First-principles data

Crystal & Space group & System & experiment & Theory & Remark & Result \\
\hline
h-boron nitride & P6$_3$/mmc, #194 & -1% uniaxial strain along [11-20] & BN (hexagonal (layered), P63/mmc): smallest direct gap 6.42 eV (film, 300 K, photocurrent excitation spectroscopy) & r²SCAN & - & theoretical smallest direct gap 4.212 eV \\
Hg6S5Se & P3m1 & - & - & Stillinger-Weber (force field) & - & lowest optical phonon at the zone centre (negative if imaginary) 25.40 cm⁻¹ \\
InNbLaC & P6$_3$mc, #186 & - & - & r²SCAN & - & volume 20 Å³ per atom \\
Ge$_2$SbAsTe$_5$ & P3m1, #156 & -0.5% biaxial strain in the (0001) plane & - & PBE0@PBE & doubtful: the step to a band edge, which was taken from another method's bands, may not hold here & theoretical smallest direct gap 0.974 eV \\
Ge$_4$C & Imma, #74 & - & - & PW91 & - & theoretical band gap 0.0 eV \\
ordered Cd$_{0.5}$Hg$_{0.5}$Te & P3m1, #156 & - & - & SevenNet-0 (machine-learned potential) & - & volume 37 Å³ per atom \\
Ni$_3$PtGe$_2$Si$_2$ & P4mm, #99 & - & - & SevenNet-l3i5 (machine-learned potential) & - & elastic constant C11 136.1 GPa; elastic constant C12 143.8 GPa; elastic constant C13 138.6 GPa; elastic constant C33 304.5 GPa; elastic constant C44 39.10 GPa \\
LuScO$_3$ (lutetium scandium oxide) & P3m1, #156 & - & - & PBE0 & - & theoretical band gap 6.0 eV \\
fcc elemental tin & - & - & - & LDA & - & density of states within about 0.2 eV of the Fermi level 0.510 states/eV per atom; mean Fermi velocity 15.40 10⁵ m/s \\
MoTa$_3$ & P2/m, #10 & on the lattice of W3Mo & - & r²SCAN & - & density of states within about 0.2 eV of the Fermi level 0.896 states/eV per atom \\
MgO & Fm-3m & +2% uniaxial strain along [111] & unstrained MgO (periclase, Fm-3m): a = 4.2 Å (fully sintered), density 3.6 g/cm³ (298 K) & GGA-PBEsol & - & lattice constant a 4.230 Å; density 3.537 g/cm³; mean distance to the nearest neighbour 2.115 Å; shortest distance from Mg to its first shell of neighbours 2.115 Å; longest distance from Mg to its first shell of neighbours 2.115 Å; mean transverse strain -0.274 % \\
HfW3Mo2N6 & P-3m1 & at 16 GPa & - & r²SCAN & - & density of states within about 0.4 eV of the Fermi level 0.356 states/eV per atom \\
Pb$_2$ZrTiO$_6$ (lead zirconate titanate 50/50) & P4mm, #99 & -2.4% biaxial strain in the (001) plane & - & LDA & - & energy relative to the unstrained cell 8.917 meV/atom; mean in-plane stress, positive in tension -4.165 GPa \\
CuCo & P$\bar{6}$m2, #187 & -1.6% biaxial strain in the (10-10) plane & - & WC & - & net moment 0.8 μB per atom \\
HfGeO$_4$ (hafnium germanate) & Cmmm, #65 & - & - & GGA-PBE & - & longest distance from Ge to its first shell of neighbours 1.974 Å \\
HfO2 & P42/nmc & +2% biaxial strain in the (110) plane & - & r²SCAN & - & energy relative to the unstrained cell 10.31 meV/atom; mean in-plane stress, positive in tension 7.990 GPa \\
beta-Ag2Te & P21/c & - & volume 22.56 Å³/atom (297 K, diffraction) & r²SCAN & - & volume 23 Å³ per atom \\
FeCoPdNi & Pmmm & - & Fe0.25Co0.25Ni0.25Pd0.25 (alloy, Fm-3m): saturation moment per atom 1.458 μB (50 K, isothermal magnetization curve) & GGA-PBE & - & net moment 1.4 μB per atom \\
ReTeMoO9 & Amm2 & - & - & SevenNet-l3i5 (machine-learned potential) & without LO-TO splitting & top optical phonon 937 cm⁻¹ \\
rutile-type tungsten(IV) oxide & - & -3% biaxial strain in the (110) plane, other dimensions held & - & GGA-PBEsol & - & mean distance to the nearest neighbour 1.926 Å; shortest distance from O to its first shell of neighbours 1.899 Å; longest distance from O to its first shell of neighbours 2.021 Å \\
SnSiO4 & Cmmm & +1.5% biaxial strain in the (001) plane & - & rigid-ion Morse (force field) & - & volume 10 Å³ per atom \\
ordered Ga$_{0.5}$Al$_{0.5}$N & Pmn2$_1$, #31 & - & - & GW (G₀W₀@PBE) & - & theoretical band gap 4.1 eV \\
Mn2PtGa & Pmmm & - & - & MACE-MPA-0 (machine-learned potential) & - & bulk modulus 129 GPa \\
Heusler Ni2MnSn & Fm-3m & -0.8% biaxial strain in the (111) plane & unstrained Ni2MnSn (Fm-3m): saturation moment per atom 1.012 μB (saturation magnetisation) & LDA & - & net moment 0.9 μB per atom \\